Simulation summary

DFT-r2SCAN predicts that K2Mn2Ta4O13 (C2/m, monoclinic) has a largest single-site spin moment (m_max) of 4.520 μB.

DFT-PBEsol predicts that NbCrCSi (Pmm2) has a wavenumber of the lowest-lying optical phonon at the Brillouin zone centre (negative if imaginary) of 119.7 1/cm.

DFT-PBE predicts that LiMoP2O8 (P21/c, monoclinic) (remark: doubtful: the gap is so narrow that the bands may be inverted) has a directional harmonic mean hole mass ⟨1/mh*⟩⁻¹ of 2.533 mₑ.

DFT-PBE predicts that elemental selenium (C2/m, monoclinic) (remark: doubtful: the k-mesh, or the interpolation on it, may be too coarse) has a D(E) averaged from about 0.2 eV below to about 0.2 eV above EF of 0.172 states/eV per atom and an average Fermi velocity of 5.895 10⁵ m/s.

SevenNet-l3i5 (machine-learned potential) gives ordered Hf0.5Zr0.5O2 (P-4m2, tetragonal) (remark: without LO-TO splitting) a highest phonon wavenumber at q = 0 (without LO–TO splitting) of 653 1/cm.

DFT-PBEsol gives AlBP2 (P1, triclinic) (chemically ordered, Cm) a crystallographic density Dx of 2.643 g/cm³ and a mean nearest-neighbour distance of 2.085 Å.

DFT-PBE predicts that NiAuMg2 (P4/mmm) (+1% biaxial strain in the (110) plane) has a calculated bandgap of 0.00 eV.

DFT-PBEsol predicts that Li2ZrN2 (P-3m1) (-1.5% uniaxial strain along [11-20]) has a mean lateral strain ε_lat of 0.307 %.

DFT-PBEsol gives Ba2ZrTiO6 (Fm-3m, cubic) a crystallographic density Dx of 6.246 g/cm³, a mean nearest-neighbour distance of 2.174 Å, a lattice constant a of 8.154 Å and an avg. NN distance at the Ba site (3 neighbors) of 2.883 Å.

PW91 gives W3MoS4Se4 (Cm) (-1.6% biaxial strain in the (100) plane) a calculated direct gap Eg,dir of 1.234 eV.

DFT-PBE gives PbTiO2S (P4mm, tetragonal) (at 20 gigapascals) a lattice constant a of 3.829 Å, a c lattice constant of 4.783 Å, a crystallographic density Dx of 7.558 g/cm³, a mean nearest-neighbour distance of 2.123 Å, a shortest Pb–neighbor distance in the first coordination shell of 2.597 Å and a longest Pb bond length in the first coordination shell of 2.597 Å.

DFT-PBE gives Cs2Rb2Cl3Br (P4mm, tetragonal) (biaxially strained by -0.8% in the (100) plane) (remark: without LO-TO splitting) a highest phonon wavenumber at q = 0 (without LO–TO splitting) of 131 1/cm.

PBE+D3(BJ) predicts that w-boron nitride (P63mc, hexagonal) (ε_[0001] = +1%, uniaxial) has a mean atomic volume of 5.9 Å³/atom. Measurements on unstrained BN (F-43m) find a volume of 5.91 Å³/atom (diffraction).

DFT (LDA) gives MnFePd (P3m1, trigonal) (keeping the MnFeCo lattice) a D(E) averaged from about 0.2 eV below to about 0.2 eV above EF of 1.031 states/eV per atom and an average Fermi velocity of 3.732 10⁵ m/s.

DFT-PBEsol gives Ti3Fe5 (Im-3m, cubic) (biaxially strained by -2% in the (001) plane) (remark: doubtful) a strain energy Es of 12.72 meV/atom.

DFT-r2SCAN gives a 2D form of GeSn2S3Se3 a directional harmonic mean hole mass ⟨1/mh*⟩⁻¹ of 0.538 mₑ.